First-principles data

BLYP gives hexagonal AuEuSb [P63/mmc] a P-wave velocity of 2.69 km s⁻¹, a shear-wave speed of 1.39 km s⁻¹ and a θ_Debye of 148 K.
SCAN predicts that A15 Nb3Ge [Pm-3n] has a P-wave velocity of 5.51 km s⁻¹, a shear-wave speed of 2.59 km s⁻¹ and a θ_Debye of 339 K. When Nb3Ge (Pm-3n) is measured, the longitudinal speed of sound is 5.78 km/s (300 K), the transverse speed of sound is 2.9 km/s (300 K) and the Debye temperature is 302 K (calorimetric, crystalline, low-temperature limit).
LAK predicts that monoclinic boron carbide (B4C) [Cm] has a P-wave velocity of 14.6 km s⁻¹, a shear-wave speed of 9.37 km s⁻¹ and a θ_Debye of 1574 K. Experiment gives B4C (R-3m) a transverse speed of sound of 8.84 km/s (ceramic, 298 K, ultrasonic). Experiment gives B4C (rhombohedral, R-3m) a longitudinal speed of sound of 13800 m/s (300 K, nominally B4C) and a Debye temperature of 1300 K.
AM05 predicts that cubic AuNb3 [Pm-3n] has a P-wave velocity of 5.09 km s⁻¹, a shear-wave speed of 2.50 km s⁻¹ and a θ_Debye of 316 K. Experiment gives it a Debye temperature of 253 K (by calorimetry).
r2SCAN+rVV10 predicts that B2 RhGd has a P-wave velocity of 3.84 km s⁻¹, a shear-wave speed of 1.77 km s⁻¹ and a θ_Debye of 218 K. Experiment gives it a Debye temperature of 198 K (CsCl type, polycrystal, calorimetric, heat pulse calorimetry).
DFT (r2SCAN) gives tetragonal iron trigallide (FeGa3) [P42/mnm] a P-wave velocity of 5.55 km s⁻¹, a shear-wave speed of 3.26 km s⁻¹ and a θ_Debye of 429 K. In the lab, FeGa3 (P42/mnm) shows a Debye temperature of 382 K (single crystal, calorimetric, T^3 term of heat capacity below 3 K).
r2SCAN+D3 predicts that CaWO4 [I41/a] has a P-wave velocity of 4.75 km s⁻¹, a shear-wave speed of 2.51 km s⁻¹ and a θ_Debye of 354 K. When it is measured, the longitudinal speed of sound is 4.616 km/s (tetragonal, 293 K, Hill average of single-crystal elastic constants), the transverse speed of sound is 2.466 km/s (tetragonal, 293 K, Hill average of measured adiabatic single-crystal elastic constants) and the Debye temperature is 348.1 K (tetragonal, 295 K, from elastic constants, Hill average of measured adiabatic single-crystal elastic constants).
optB88-vdW gives L12 ZrRh3 [Pm-3m] a P-wave velocity of 5.83 km s⁻¹, a shear-wave speed of 3.22 km s⁻¹ and a θ_Debye of 427 K. Experimentally, it has a Debye temperature of 436 K (calorimetric).
rVV10 gives hexagonal thallium metal (Tl) [P63/mmc] a P-wave velocity of 1.90 km s⁻¹, a shear-wave speed of 0.757 km s⁻¹ and a θ_Debye of 79.1 K. In the lab, it shows a longitudinal speed of sound of 1630 m/s, or 1.63 km/s (hcp), a transverse speed of sound of 480 m/s and a Debye temperature of 78.5 K (compiled low-temperature limit).
revPBE gives antifluorite magnesium germanide a P-wave velocity of 5.86 km s⁻¹, a shear-wave speed of 3.71 km s⁻¹ and a θ_Debye of 430 K. Experiment gives Mg2Ge (Fm-3m) a Debye temperature of 363 K (300 K).
DFT (r2SCAN) predicts that C15 V2Hf has a P-wave velocity of 4.23 km s⁻¹, a shear-wave speed of 1.95 km s⁻¹ and a θ_Debye of 254 K. Experiment gives it a Debye temperature of 187 K (Laves phase, calorimetric).
RPBE predicts that tetragonal yttrium nickel borocarbide (YNi2B2C) [I4/mmm] has a P-wave velocity of 6.70 km s⁻¹, a shear-wave speed of 3.47 km s⁻¹ and a θ_Debye of 514 K. Experiment gives it a Debye temperature of 525 K (300 K, from elastic constants, RVS).
LAK predicts that hcp hafnium [P63/mmc] has a P-wave velocity of 4.00 km s⁻¹, a shear-wave speed of 2.31 km s⁻¹ and a θ_Debye of 267 K. In experiments on Hf (P63/mmc), the longitudinal speed of sound is 3840 m/s (polycrystal), the transverse speed of sound is 2000 m/s (hcp) and the Debye temperature is 260 K (calorimetric).
DFT (r2SCAN) predicts that Pd2Si [P-62m] has a P-wave velocity of 5.27 km s⁻¹, a shear-wave speed of 2.37 km s⁻¹ and a θ_Debye of 321 K. Experimentally, Pd2Si (P-62m) has a Debye temperature of 337 K (calorimetric, low-temperature specific heat).
SCAN predicts that marcasite-type ruthenium diantimonide has a P-wave velocity of 5.22 km s⁻¹, a shear-wave speed of 3.10 km s⁻¹ and a θ_Debye of 364 K. Experiment gives RuSb2 (Pnnm) a Debye temperature of 359 K (single crystal, calorimetric, specific heat).
DFT (r2SCAN) gives rock-salt KBr [Fm-3m] a P-wave velocity of 3.17 km s⁻¹, a shear-wave speed of 1.78 km s⁻¹ and a θ_Debye of 172 K. When it is measured, the longitudinal speed of sound is 3.032 km/s (NaCl structure, polycrystal, derived from elastic constants and density, VRH average), the transverse speed of sound is 1.695 km/s (isotropic speed) and the Debye temperature is 177 K (rock salt).
DFT (PBEsol) gives Ti3SiC2 [P63/mmc] a P-wave velocity of 9.27 km s⁻¹, a shear-wave speed of 5.69 km s⁻¹ and a θ_Debye of 822 K. When it is measured, the longitudinal speed of sound is 9.1 km/s (312 MAX phase), the transverse speed of sound is 5.613 km/s (polycrystal, ultrasonic pulse-echo) and the Debye temperature is 784 K (312 MAX phase, from elastic constants).
r2SCAN+D3 gives rock-salt silver(I) bromide [Fm-3m] a P-wave velocity of 3.10 km s⁻¹, a shear-wave speed of 1.28 km s⁻¹ and a θ_Debye of 147 K. In the lab, it shows a longitudinal speed of sound of 2.9 km/s and a Debye temperature of 137 K (NaCl type, from elastic constants).
DFT (PBEsol) predicts that YAB (YAl3(BO3)4) [R32] has a P-wave velocity of 9.09 km s⁻¹, a shear-wave speed of 4.74 km s⁻¹ and a θ_Debye of 748 K. Experiment gives it a Debye temperature of 820 K (calorimetric, approximate value, from 1.5-25 K data, specific heat).
vdW-DF2 gives zinc-blende BP [F-43m] a P-wave velocity of 11.2 km s⁻¹, a shear-wave speed of 7.45 km s⁻¹ and a θ_Debye of 1052 K. Measurements on it find a Debye temperature of 985 K.
DFT (LDA) gives monoclinic CDP [P21/m] a P-wave velocity of 3.74 km s⁻¹, a shear-wave speed of 1.94 km s⁻¹ and a θ_Debye of 249 K.
DFT (PBE) predicts that hcp cobalt has a P-wave velocity of 6.27 km s⁻¹, a shear-wave speed of 3.41 km s⁻¹ and a θ_Debye of 509 K. In the lab, Co (P63/mmc) shows a longitudinal speed of sound of 5730 m/s (hcp, 293 K), a transverse speed of sound of 3000 m/s and a Debye temperature of 385 K (hex).
r2SCAN+D3 predicts that cubic nickel(II) oxide (NiO) [Fm-3m] (remark: D3 may have made this false) has a P-wave velocity of 7.33 km s⁻¹, a shear-wave speed of 3.85 km s⁻¹ and a θ_Debye of 613 K. Experiment gives it a longitudinal speed of sound of 6.58 km/s (298 K), a transverse speed of sound of 3.65 km/s (298 K) and a Debye temperature of 579 K (298 K, from elastic constants, sound velocities).
optB88-vdW gives Cr2AlC MAX phase [P63/mmc] a P-wave velocity of 8.05 km s⁻¹, a shear-wave speed of 4.91 km s⁻¹ and a θ_Debye of 723 K. Experimentally, Cr2AlC (P63/mmc) has a longitudinal speed of sound of 7550 m/s (211 MAX phase), a transverse speed of sound of 4770 m/s (211 MAX phase) and a Debye temperature of 673 K (polycrystal, calorimetric, low-temperature heat capacity).
revPBE+D3 predicts that NaCl-type sodium iodide has a P-wave velocity of 2.96 km s⁻¹, a shear-wave speed of 1.69 km s⁻¹ and a θ_Debye of 173 K. Measurements on NaI (Fm-3m) find a longitudinal speed of sound of 2.731 km/s (NaCl structure, polycrystal, derived from elastic constants and density, VRH average), a transverse speed of sound of 1.518 km/s (NaCl structure, polycrystal, derived from elastic constants and density, VRH average) and a Debye temperature of 167.5 K (NaCl structure, 0 K, from elastic constants, low-temperature limit).
DFT (r2SCAN) predicts that rutile MnF2 [P42/mnm] has a P-wave velocity of 5.88 km s⁻¹, a shear-wave speed of 2.72 km s⁻¹ and a θ_Debye of 376 K. In experiments on it, the longitudinal speed of sound is 5.779 km/s (rutile, 300 K, Hill average of single-crystal constants, pulse ultrasonic), the transverse speed of sound is 2.802 km/s (rutile, 298 K, isotropic Hill average from single-crystal elastic constants, ultrasonic pulse) and the Debye temperature is 392.4 K (rutile, 293 K, from elastic constants, Hill average of single-crystal constants, pulse ultrasonic).
BEEF-vdW predicts that half-Heusler titanium nickel tin [F-43m] has a P-wave velocity of 5.41 km s⁻¹, a shear-wave speed of 3.04 km s⁻¹ and a θ_Debye of 386 K. As measured, TiNiSn (F-43m) has a Debye temperature of 417 K (calorimetric, low-temperature specific heat).
r2SCAN+D3 predicts that potassium chloride (KCl) has a P-wave velocity of 4.16 km s⁻¹, a shear-wave speed of 2.31 km s⁻¹ and a θ_Debye of 235 K. In the lab, KCl (Fm-3m) shows a longitudinal speed of sound of 3.92 km/s (300 K, isotropic average from single-crystal constants), a transverse speed of sound of 2.178 km/s (NaCl structure, polycrystal, derived from elastic constants and density, VRH average) and a Debye temperature of 230 K (low-temperature value).
AM05 gives berthierite (FeSb2S4) a P-wave velocity of 4.27 km s⁻¹, a shear-wave speed of 2.42 km s⁻¹ and a θ_Debye of 297 K. In experiments on FeSb2S4 (Pnma), the Debye temperature is 247 K (orthorhombic berthierite, ceramic, calorimetric, heat capacity below 6 K).
r2SCAN+D3 gives hexagonal Al3Pd2Sm [P6/mmm] a P-wave velocity of 5.58 km s⁻¹, a shear-wave speed of 3.15 km s⁻¹ and a θ_Debye of 401 K.
LAK gives layered perovskite distrontium ruthenate [I4/mmm] a P-wave velocity of 6.51 km s⁻¹, a shear-wave speed of 3.63 km s⁻¹ and a θ_Debye of 494 K. Measurements on it find a Debye temperature of 414 K (polycrystal, calorimetric).
LAK predicts that C16 NiZr2 [I4/mcm] has a P-wave velocity of 4.41 km s⁻¹, a shear-wave speed of 1.53 km s⁻¹ and a θ_Debye of 179 K. As measured, NiZr2 (I4/mcm) has a longitudinal speed of sound of 4.3 km/s (tetragonal CuAl2-type, 300 K, ultrasonic sound velocity), a transverse speed of sound of 1.801 km/s (tetragonal CuAl2-type, 300 K, ultrasonic sound velocity) and a Debye temperature of 221 K (calorimetric, ac calorimetry).